Calculated properties

1. BaTa2F6 [P-31m, No. 162]: DFT-LDA calculated Eg 0.50 eV
2. Cs2SrCdCl6 [Fm-3m, No. 225], biaxially strained by -0.8% in the (110) plane: DFT (PBEsol) lowest zone-centre optic mode frequency (negative when imaginary) -38.69 cm⁻¹, relative permittivity εr (electronic contribution, averaged over directions) 2.987, n∞ (orientational average) 1.728
3. FrRb2Ag3As2 [R-3m]: DFT (PBEsol) (remark: without LO-TO splitting) maximum zone-center phonon frequency (no LO-TO splitting) 236 cm⁻¹
4. BaNiF6 [R-3m, No. 166], -1% [1-100] uniaxial strain: SevenNet-0+D3(BJ) (machine-learned potential) V/N 13.8 Å3/atom
5. weberite Sr2Sb2O7, biaxially strained by -0.8% in the (001) plane: DFT (PBEsol) lowest zone-centre optic mode frequency (negative when imaginary) 55.79 cm⁻¹, relative permittivity εr (electronic contribution, averaged over directions) 4.087, n∞ (orientational average) 2.022
6. Ti3LiAl2 [Cmmm, No. 65]: PET-OMAD-S (machine-learned potential) (remark: without LO-TO splitting) maximum zone-center phonon frequency (no LO-TO splitting) 423 cm⁻¹
7. AgBSe2 [I-42d]: PET-MAD-S 1.6 (machine-learned potential) V/N 19.1 Å3/atom
8. Mn4Al3Si [P4/mmm, No. 123]: PET-OMat-S (machine-learned potential) lowest zone-centre optic mode frequency (negative when imaginary) 124.8 cm⁻¹
9. LaBN2 [R-3m, No. 166], (10-10)-plane biaxial strain: -2.25%, cell clamped out of plane: M08-HX calculated minimum direct band gap 6.589 eV
10. Mg3Rh2PdIn3 [P-62m, No. 189]: MS2 N(E) within ~0.2 eV of EF 0.427 states/eV per atom
11. ordered PbS0.5Se0.5 [I41/amd, No. 141]: r2SCAN+rVV10 calculated minimum direct band gap 0.562 eV [observed: PbS0.5Se0.5 (alloy, Fm-3m): band gap = 0.33 eV (300 K)]
12. InBiTe2 [R3m, No. 160]: MS2 calculated Eg 0.33 eV
13. CdGaAsS [R3m, No. 160], biaxially strained by +1% in the (0001) plane: HSE12 calculated Eg 1.63 eV
14. zinc-blende BeSe, (111)-plane biaxial strain: +2.4%, cell clamped out of plane: HSE06 hybrid DFT lowest zone-centre optic mode frequency (negative when imaginary) 471.2 cm⁻¹
15. ordered In0.25Al0.75P [Pmm2, No. 25]: GFN1-xTB (tight binding) V/N 22.7 Å3/atom
16. MgSc2Hf [P4/mmm]: r2SCAN+SOC V/N 23.4 Å3/atom
17. Ca2AuGa [Fm-3m, No. 225]: PBEsol+D3 lowest zone-centre optic mode frequency (negative when imaginary) 73.33 cm⁻¹
18. LiIn3 [I4/mmm, No. 139]: r2SCAN+rVV10 V/N 22.6 Å3/atom
19. LaLuTa2O8 [C2, No. 5]: DFT (PBEsol) ΔEf -3.27 eV per atom
20. Zn2Al [P-3m1]: DFT (PBEsol) (remark: doubtful) mean Fermi velocity ⟨vF⟩ 12.29 10⁵ m/s, bulk resistivity × MFP, directional mean 8.296 10⁻¹⁶ Ω m², bulk resistivity × MFP, c direction 10.25 10⁻¹⁶ Ω m²
21. LiInAs [P-3m1, No. 164]: PET-MAD-S 1.6 (machine-learned potential) (remark: without LO-TO splitting) maximum zone-center phonon frequency (no LO-TO splitting) 336 cm⁻¹
22. Ge4SnSi2C [Pm, No. 6]: HSE06 hybrid DFT V/N 20.2 Å3/atom
23. FrKCl2 [R-3m, No. 166]: HSE06 hybrid DFT calculated Eg 5.79 eV
24. Sr2Cu2NiO2Se2 [I4/mmm, No. 139]: PBEsol+SOC N(E) within ~0.2 eV of EF 0.498 states/eV per atom, largest on-site spin moment 0.492 μ_B, maximum absolute m_orb over all atomic sites 0.093 μ_B [observed: ordered moment = 1.31 μB (for Ni, 5 K, powder neutron diffraction)]
25. ordered PbSe0.8Te0.2 [R-3m, No. 166], biaxially strained by +1% in the (0001) plane: TASK calculated Eg 1.36 eV
26. MoNi [Pmma, No. 51], same cell size and shape as MoIr: optB88-vdW calculated Eg 0.00 eV
27. KAgN2S6 [R3m]: DFT (PBEsol) V/N 21.1 Å3/atom
28. CaMgZn2Cd [I-4m2, No. 119]: DFT (PBEsol) (remark: without LO-TO splitting) maximum zone-center phonon frequency (no LO-TO splitting) 231 cm⁻¹
29. Al2B [P-3m1, No. 164]: MS0 V/N 12.8 Å3/atom
30. chalcopyrite ZnSnAs2 [I-42d], -0.5% biaxial strain in the (001) plane: HSE12s calculated Eg 0.86 eV [observed: unstrained ZnSnAs2 (I-42d): band gap = 0.7 eV]
31. ordered LaIn0.5Ga1.5Al2 [Amm2, No. 38], under uniaxial strain of +1.6% in the [001] direction, other dimensions fixed: HSE06 hybrid DFT calculated Eg 0.00 eV
32. CdBeZn2S4 [P3m1], +6.75% shear strain between [1-100] and [0001]: DFT (PBEsol) E(ε) − E(0) 6.874 meV/atom, τ_shear 1.690 GPa